According to WC, cubic GaPd3 (Pm-3m, cubic) has an elastic constant C44 of 81.90 GPa, a Poisson's ratio (Hill average) of 0.375, a longitudinal speed of sound in a polycrystal of 4.826 km/s, a transverse speed of sound in a polycrystal of 2.155 km/s and an elastic Debye temperature of 297.2 K.

According to PBEsol, tetragonal ordered Zr0.5Ti0.5O2 (I41md, tetragonal) (at 9 GPa) (remark: without LO-TO splitting) has a highest zone-center phonon of 834 cm-1. Experiment gives Zr0.5Ti0.5O2 (zirconium titanate, Zr/Ti disordered, Pbcn) at ambient pressure a highest zone-centre phonon of 790 cm⁻¹ (powder, Raman spectroscopy).

According to WC, cubic Al6Mn2LuLa (Fm-3m, cubic) has a density of states within about 0.2 eV of the Fermi level of 0.375 states/eV per atom.

According to r2SCAN, Ba2MgSeO6 (Fm-3m) has a median energy of the optical transitions of 10.00 eV.